Calculated properties

We ran RPBE on the (100) surface of Ti7C2N5 (space group C2/m) (9.4 Å film) and found that its workfunction is 2.67 eV. When cubic SrTiO3 (space group Pm-3m, No. 221) is calculated with RPBE, the calculated energy gap is 1.90 eV. In experiments on it, the band gap is 3.26 eV (perovskite). We ran WC on monoclinic Ba2SrPbF4Cl2I2 (space group Pm, No. 6) and found that its calculated energy gap is 3.79 eV. We ran vdW-DF-C09 on wurtzite AlN (11-20) (thickness t = 4.7 Å) and found that its calculated direct band gap is 1.981 eV. Measurements on bulk AlN (2H, P63mc) find a band gap of 6.2 eV (direct). We ran DFT-PBEsol on orthorhombic hafnium titanium niobium nitride HfTiNb2N4 (space group Pmm2, No. 25) and found that its cell parameter a is 2.992 Å, its cell parameter along the b axis is 5.368 Å and its c-axis length is 5.168 Å. When a two-dimensional structure of tin selenide SnSe2 (biaxially strained in-plane by +0.5%) is calculated with DFT-HSE06, the VBM depth below vacuum is 6.65 eV. When MnP-type NiGe (100) (thickness t = 8.1 Å) is calculated with DFT-r2SCAN, the DOS within ~0.2 eV of EF is 0.556 states/eV per atom. We ran AM05 on a substitutional platinum impurity at the gold site (Pt_Au) in cubic Nb-Au compound Nb3Au (space group Pm-3n, No. 223) (substituted fraction x = 1/8) (remark: doubtful: it includes the strain energy of another functional's geometry) and found that its substitution energy E_sub is -1.18 eV. We ran DFT-PBE on CsCl-type CsI and found that its calculated direct band gap is 3.765 eV. When CsI (Pm-3m) is measured, the band gap is 6.2 eV. We ran DFT (LDA) on monoclinic scandium gallium nitride Sc3Ga2N5 (space group C2/m, No. 12) and found that its static εr is 102.5. When a two-dimensional structure of Sc2Sb6SeSTe10 is calculated with DFT-HSE06 (remark: doubtful), the E_vac − E_CBM is 3.93 eV. When CuCrO2 (space group C2/m) is calculated with DFT-PBEsol, the highest spin magnetic moment among all atomic sites is 2.661 Bohr magnetons. Experiment gives CuCrO2 (R-3m) an ordered moment of 2.8 μB (for Cr, give or take 0.2, the largest moment of an elliptical helix, at 5 K, by neutron diffraction, on a single crystal). When monoclinic Al4PAsSb2 (010) (space group Cm, No. 8) (thickness t = 10.4 Å) is calculated with DFT-r2SCAN, the average nearest-neighbor distance ⟨dNN⟩ is 2.454 Å, the film thickness (nucleus to nucleus) is 9.219 Å and the closest atom–atom distance is 2.314 Å. We ran DFT-PBEsol on orthorhombic In2AlGaP2As2 (space group Fmm2, No. 42) and found that its E_f is -0.30 eV per atom. We ran DFT-r2SCAN on triclinic Hf2Sn2TeS3Se4 (space group P1, No. 1) and found that its mixing enthalpy with respect to C2 HfSnS2Se2 and C2 HfSnTe2Se2 is 4.407 meV/atom. When tetragonal Lu2VAsS8 (space group I-4m2, No. 119) is calculated with DFT-PBEsol, the E_f is -0.97 eV per atom. We ran DFT-PBE on trigonal Pt-Ni-Al compound PtNiAl3 (11-20) (space group P3m1, No. 156) (thickness t = 4.2 Å) and found that its DOS within ~0.2 eV of EF is 0.661 states/eV per atom. We ran DFT-PBE on Cs substituting for Sr in Sr (space group Im-3m) (6.25% Cs) (remark: doubtful: the average over energy may be far from the value at the Fermi level itself, and can even change the other way) and found that its DOS within ~0.4 eV of EF is 1.017 states/eV per atom. When a substitutional tin impurity at the antimony site (Sn_Sb) (site 1 of 3) in trigonal In2AsSb (space group P3m1, No. 156) (substituted fraction x = 1/9) is calculated with DFT-r2SCAN (remark: doubtful), the total magnetization of the cell is 0.337 Bohr magnetons and the highest spin magnetic moment among all atomic sites is 0.032 Bohr magnetons. We ran Stillinger-Weber (force field) on Cd5S2SeTe2 (space group R3m) and found that its mean atomic volume is 28.8 Å³/atom. When MnP-type MoAs (001) (thickness t = 12.8 Å) is calculated with WC (remark: doubtful: it includes the strain energy of another functional's geometry), the specific surface energy is 2.02 J m-2. We ran DFT-PBEsol on triclinic K3NaBa2Sn2O8 (space group P1, No. 1) and found that its electron effective mass is 0.35 m₀. When trigonal Co-Cu compound Co4Cu3 (space group P3m1, No. 156) is calculated with DFT-PBEsol, the E_f is 0.08 eV per atom. When monoclinic AlBNAs (space group Cm, No. 8) is calculated with DFT-PBEsol, the E_f is -0.36 eV per atom.